crystal	symmetry	system	functional	remark	result	experimental value
orthorhombic La2Y2O4TeSe	Amm2, #38	+2% biaxial strain parallel to (001), zero out-of-plane strain	r2SCAN	-	average nearest-neighbor distance 2.532 Å; shortest center-to-vertex distance in the Y coordination polyhedron 2.262 Å; maximum distance from Y to its first-shell neighbors 2.262 Å	-
trigonal BaLaAl2Ge2	P-3m1, #164	-	PBEsol	-	average volume per atom 25.0 Å³ per atom	-
rhombohedral LaPtNiZn	R3m, #160	-	PBEsol	doubtful: differences from other cells or methods may come from unequal k-meshes, smearings or other settings; without LO-TO splitting	top zone-centre optical mode 232 cm⁻¹	-
SrCaSc4O8	F-43m	+2.25% biaxial strain in the (110) plane, other dimensions held	PBEsol	-	minimum optical phonon frequency ω_min at the Γ point (imaginary modes negative) 147.8 cm⁻¹	-
trigonal selenium	P3121, #152	-1% isotropic strain within the (10-10) plane	r2SCAN+D3(BJ)	without LO-TO splitting	top zone-centre optical mode 236 cm⁻¹	unstrained Se (trigonal, P3121): highest zone-centre phonon 233 cm⁻¹ (vibrational spectroscopy)
orthorhombic Mg2PtPd	Cmmm, #65	-	PET-MAD-S 1.6 (machine-learned potential)	-	bulk modulus K 102 GPa	-
orthorhombic BaSrCoPdN	Imma, #74	-	SG4	-	density of states within about 0.4 eV of the Fermi energy 0.480 states/eV per atom	-
half-Heusler HfRhAs	-	-	PET-OMat-S (machine-learned potential)	-	bulk modulus K 141 GPa	-
InAlSb2	R3m	+0.8% uniaxial strain along [11-20]	HSE06	without LO-TO splitting	top zone-centre optical mode 322 cm⁻¹	-
monoclinic strontium orthosilicate	P21/m, #11	-	MACE-MPA-0 (machine-learned potential)	-	bulk modulus K 58 GPa	-
AgTl3As2Se2	P-4m2	on the lattice of AgIn3As2Se2	v2-sregTM	-	calculated VBM–CBM gap 0.00 eV	-
Rh2As2SeS	P21	-	PBEsol	-	bulk modulus K 158 GPa	-
monoclinic Sn7Ge6Pb3	Pm, #6	-	SevenNet-l3i5 (machine-learned potential)	-	Voigt–Reuss–Hill shear modulus 9.24 GPa; E_VRH 25.81 GPa; maximum phonon frequency at Γ (simulation cell) 214.9 cm⁻¹; Poisson's ratio (Hill) 0.396; aggregate compressional wave velocity VP 2.992 km/s; vt (polycrystal) 1.239 km/s	-
cubic NaScRuH6	F-43m, #216	-	PBEsol	-	bulk modulus K 78 GPa	-
InAl6Sb7	R3m	-	r2SCAN	-	C13 27.63 GPa; C33 106.9 GPa; C44 27.20 GPa; Poisson's ratio (Hill) 0.260; Vickers hardness (empirical model) 4.647 GPa; aggregate compressional wave velocity VP 4.627 km/s	-
tetragonal Ba2Y2LiAg3	I4mm, #107	-1% strain applied along the [001] axis	PBEsol	-	calculated VBM–CBM gap 0.00 eV	-
Sn4Si3C	P3m1	+0.75% biaxial strain in the (0001) plane	PBEsol	-	average volume per atom 24.4 Å³ per atom	-
monoclinic Cd2HfO4	C2/m, #12	-	optB88-vdW	-	average volume per atom 13.7 Å³ per atom	-
tetragonal Ba2CuAuO4	P4/mmm, #123	-1% isotropic strain within the (100) plane	SevenNet-0 (machine-learned potential)	-	minimum optical phonon frequency ω_min at the Γ point (imaginary modes negative) 57.54 cm⁻¹	-
Na2ScSbS4	P2/m	-	revTPSS	-	calculated VBM–CBM gap 1.48 eV	-
LaZrCo2Ge2	P-3m1	-	HSE06	-	formation energy from the elements -0.51 eV per atom	-
trigonal AcScSeO6	P312, #149	-	mTASK	-	average electron effective mass 0.86 m_0	-
rhombohedral MgPb3SeTe3	R3m, #160	-	r2SCAN	-	density 5.714 g/cm^3; average nearest-neighbor distance 2.909 Å; lattice parameter a 4.366 Å; c 58.49 Å; mean Pb-site bond distance (CN = 4) 3.184 Å	-
TaTiN2	P321	-	PBEsol	-	density of states within about 0.4 eV of the Fermi energy 0.406 states/eV per atom; Voigt–Reuss–Hill shear modulus 156.6 GPa; E_VRH 398.1 GPa; C11 483.9 GPa; C12 220.0 GPa; C13 145.3 GPa	-